InGaTe2 (space group P63mc) was studied in HSE06@PBE, where its computed energy gap equals 0.74 eV. TiSiO4 (space group F-43m, #216) was studied in LAK, where its computed energy gap equals 4.56 eV. Ga4As3P (space group P-43m, #215) was studied in PBE+D3(BJ), where its computed energy gap equals 0.70 eV. Measurements on Ga4As3P (alloy, F-43m) find a band gap of 1.72 eV (film, photoluminescence). A 2D slab of CdZnP2S6 (space group C2, #5) (1 ML) was studied in HSE06, where its computed energy gap equals 3.36 eV. The (11-20) facet of CaFCl (space group P6_3/mmc, #194) (d_slab = 3.9 Å) was studied in revPBE, where its computed energy gap equals 5.56 eV. A sheet of beta-GaSe (space group P63/mmc) (2 layers) was studied in HSE06@PBE, where its computed energy gap equals 2.23 eV. Experimentally, GaSe (P63/mmc) has a band gap of 3.0 eV (film, doped, 2 layers, 77 K, scanning tunnelling spectroscopy). The (010) facet of TiNbGe4 (space group Amm2, #38) (d_slab = 5.6 Å) was studied in r²SCAN, where its computed energy gap equals 0.00 eV. Within HSE06@PBE, the (100) facet of alpha-PbO2-type GeO2 (d_slab = 8.8 Å) is found to have a computed energy gap of 3.27 eV. Experimentally, bulk GeO2 (rutile, P42/mnm) has an optical gap of 5.35 eV (direct-allowed transition). Within LDA, W2MoSi5Ge (space group C2, #5) is found to have a computed energy gap of 0.00 eV. The (100) facet of HfO2 (space group Pca2_1, #29) (d_slab = 10.4 Å) was studied in HSE06@PBE, where its computed energy gap equals 5.99 eV. In experiments on bulk HfO2 (phase not stated), the band gap is 5.8 eV. Within r2SCAN+rVV10, the (0001) facet of low quartz (SiO2) (d_slab = 10.9 Å) is found to have a computed energy gap of 4.29 eV. Measurements on bulk SiO2 (quartz, P3121) find a band gap of 9.0 eV (approximate). Within GGA-PBEsol, orthorhombic LaInO3 is found to have a computed energy gap of 2.87 eV. Within GGA-PBE, ZnAl2O4 spinel (space group Fd-3m) is found to have a computed energy gap of 4.45 eV. Ba4ScSbTa2O12 (space group P4/mmm, #123) was studied in r²SCAN, where its computed energy gap equals 0.00 eV. W2Mo2S5Te3 (space group Cm) was studied in PBE+D3(BJ), where its computed energy gap equals 0.97 eV. Within PBE0@PBE, the (010) surface of Ge5Si (space group Imm2) (6.1 Å film, hydrogen-capped) is found to have a computed energy gap of 2.70 eV. Within GLLB-SC, GeSi2 (space group Imma) is found to have a computed energy gap of 0.83 eV. The (100) facet of InGa2P2Sb (space group I-4m2, #119) (d_slab = 8.2 Å) was studied in GGA-PBEsol, where its computed energy gap equals 0.62 eV. Within GGA-PBE, the (010) surface of Bi3SbS3Te3 (space group Cm) (6.3 Å film) is found to have a computed energy gap of 0.87 eV. Within GGA-PBEsol, the (11-20) facet of Nb2CoCuSn2 (space group P3m1, #156) (d_slab = 6.5 Å) is found to have a computed energy gap of 0.00 eV. Within GGA-PBE, the (100) facet of bct Sn (space group I4/mmm, #139) (d_slab = 9.9 Å) is found to have a computed energy gap of 0.00 eV. In the lab, bulk Sn (α, Fd-3m) shows a band gap of 0.0 eV (0 K). Within HSE06, the (11-20) facet of ScAlN2 (space group P3m1, #156) (d_slab = 10.0 Å) is found to have a computed energy gap of 3.16 eV. The (010) facet of Y2ScInN4 (space group C2/m, #12) (d_slab = 6.7 Å) was studied in HSE03, where its computed energy gap equals 1.60 eV. Within HSE06@PBE, CdTeMoO6 (space group P-42_1m, #113) is found to have a computed energy gap of 4.59 eV. Measurements on it find a band gap of 3.59 eV (tetragonal). Within GGA-PBEsol, the (110) surface of CaH2 (space group Fm-3m) (17.1 Å film) is found to have a computed energy gap of 0.24 eV. Within GGA-PBEsol, Ca3MgF8 (space group Pm-3m, #221) is found to have a computed energy gap of 6.44 eV. A 2D slab of NbSe2 (space group P6_3/mmc, #194) (3-layer slab) was studied in optB88-vdW, where its computed energy gap equals 0.00 eV. In experiments on bulk NbSe2 (2H, P63/mmc), the band gap is 0 eV (a metal, no gap). YLuO3 (space group P3m1) was studied in HSE06@PBE, where its computed energy gap equals 5.96 eV. The (11-20) facet of AgCrTe2 (space group R3m, #160) (d_slab = 4.1 Å) was studied in LDA, where its computed energy gap equals 0.00 eV. Within HSE06@PBE, YInGa4Al2N8 (space group Pm) is found to have a computed energy gap of 2.63 eV. The (010) surface of GaAl3As4 (space group Cm) (4.0 Å film) was studied in r²SCAN, where its computed energy gap equals 2.27 eV. Experimentally, bulk Ga0.25Al0.75As (alloy, F-43m) has a band gap of 2.0 eV (300 K, indirect, Schottky barrier photoresponse). The (11-20) facet of Ca2N (space group R-3m, #166) (d_slab = 3.6 Å) was studied in WC, where its computed energy gap equals 0.00 eV.